Calculated properties

Ti2WCu (Fm-3m, cubic) was studied in EAM (force field) (remark: without LO-TO splitting), where its ω_max(Γ) equals 241 cm⁻¹. In experiments on TaP (I41md), the highest zone-centre phonon is 411 cm⁻¹ (single crystal, Raman at room temperature). Within GAM, TaP (Pnma, orthorhombic) (remark: doubtful: it relaxed to a cell whose proportions differ from the given one's by over 8%; without LO-TO splitting) is found to have an ω_max(Γ) of 425 cm⁻¹. VIrCo (P63/mmc, hexagonal) was studied in PBEsol (remark: without LO-TO splitting), where its ω_max(Γ) equals 307 cm⁻¹. Within PBEsol, PbCdSe2 (Pmc21, orthorhombic) (remark: without LO-TO splitting) is found to have an ω_max(Γ) of 190 cm⁻¹. Within r2SCAN+D3(BJ)-ATM, CsNaPdH2 (I4mm) (-0.75% biaxial strain in the (001) plane) (remark: without LO-TO splitting) is found to have an ω_max(Γ) of 1771 cm⁻¹. Within MACE-MPA-0 (machine-learned potential), TiPtPd (P4/nmm) (remark: without LO-TO splitting) is found to have an ω_max(Γ) of 219 cm⁻¹. Mg4CuTl (I422, tetragonal) was studied in PBEsol (remark: without LO-TO splitting), where its ω_max(Γ) equals 249 cm⁻¹. Within MACE-MPA-0 (machine-learned potential), PbCd3S4 (Cm) (+2% biaxial strain in the (100) plane) (remark: without LO-TO splitting) is found to have an ω_max(Γ) of 271 cm⁻¹. Ba2CoAl (R3m, rhombohedral) was studied in PBEsol (remark: without LO-TO splitting), where its ω_max(Γ) equals 289 cm⁻¹. Within PET-OMAD-S (machine-learned potential), PtCu3 (Cmmm, orthorhombic) (remark: without LO-TO splitting) is found to have an ω_max(Γ) of 255 cm⁻¹. MgTe (R3m, rhombohedral) (at 2 gigapascals) was studied in PBEsol (remark: without LO-TO splitting), where its ω_max(Γ) equals 286 cm⁻¹. Experimentally, N2 (Pa-3) at ambient pressure has a highest zone-centre phonon of 2328 cm⁻¹ (Raman). Within r2SCAN+D3(BJ), N (C2/c, monoclinic) (at 6 gigapascals) (remark: without LO-TO splitting) is found to have an ω_max(Γ) of 2509 cm⁻¹. Sn7Ge3PbSi (P3m1) (at 1.5 GPa) was studied in PBEsol (remark: without LO-TO splitting), where its ω_max(Γ) equals 315 cm⁻¹. Within r2SCAN, B3AlAsSb3 (P3m1, trigonal) (remark: without LO-TO splitting) is found to have an ω_max(Γ) of 623 cm⁻¹. ilmenite-type MnNiO3 (R-3) was studied in r2SCAN (remark: without LO-TO splitting), where its ω_max(Γ) equals 665 cm⁻¹. CaNbSbO6 (Cm, monoclinic) was studied in PBEsol (remark: without LO-TO splitting), where its ω_max(Γ) equals 837 cm⁻¹.